{"formula": "CuBr", "sg": "Pm-3m", "xc": "r2SCAN+D4", "ΔHf [eV/atom]": 0.19, "lab value": "CuBr (F-43m): formation enthalpy = -104.6 kJ/mol (298 K)"}
{"formula": "HfNi2Zn", "sg": "Fm-3m", "xc": "r2SCAN meta-GGA", "ΔHf [eV/atom]": -0.42}
{"formula": "Ni4SnAs3", "sg": "Imm2", "xc": "r2SCAN meta-GGA", "ΔHf [eV/atom]": -0.28}
{"formula": "CoO", "sg": "P42/mnm", "xc": "r2SCAN+U+rVV10", "ΔHf [eV/atom]": -1.15, "lab value": "CoO (Fm-3m): formation enthalpy = -237.9 kJ/mol"}
{"formula": "BaCdS2", "sg": "Pnma", "xc": "HSEsol", "ΔHf [eV/atom]": -1.55}
{"formula": "NaMgFeF6", "sg": "Pm", "xc": "r2SCAN+U", "ΔHf [eV/atom]": -3.12}
{"formula": "LuMnPt", "sg": "P-62m", "xc": "r2SCAN meta-GGA", "ΔHf [eV/atom]": -0.93}
{"formula": "Ba2SrAg3P3", "sg": "P-6m2", "xc": "HSEsol", "ΔHf [eV/atom]": -0.84}
{"formula": "VMn2B3", "sg": "Cmcm", "xc": "r2SCAN meta-GGA", "ΔHf [eV/atom]": -0.56}
{"formula": "K2AgBSe4", "sg": "P-1", "xc": "DFT (PBE)", "ΔHf [eV/atom]": -0.59}
{"formula": "In3S5", "sg": "C2", "xc": "r2SCAN meta-GGA", "ΔHf [eV/atom]": -0.64}
{"formula": "Cs2CeAt6", "sg": "C2/m", "xc": "r2SCAN+rVV10", "ΔHf [eV/atom]": -1.34}